DFT results

BaGaF₅ in P2₁2₁2₁
functional: DFT (r2SCAN)
volume: 13.9 Å³ per atom
experiment: volume 14.02 Å³/atom (diffraction)

ReOCl₃ in P4₂/mnm
functional: DFT (r2SCAN)
remark: the magnetic order is undecided
net magnetic moment: 0.06 μB per atom

FrIF in R-3m
functional: r2SCAN+rVV10
formation energy: -1.85 eV per atom

CsLuHf₂O₆ in Cmcm
functional: r2SCAN+rVV10
volume: 17.3 Å³ per atom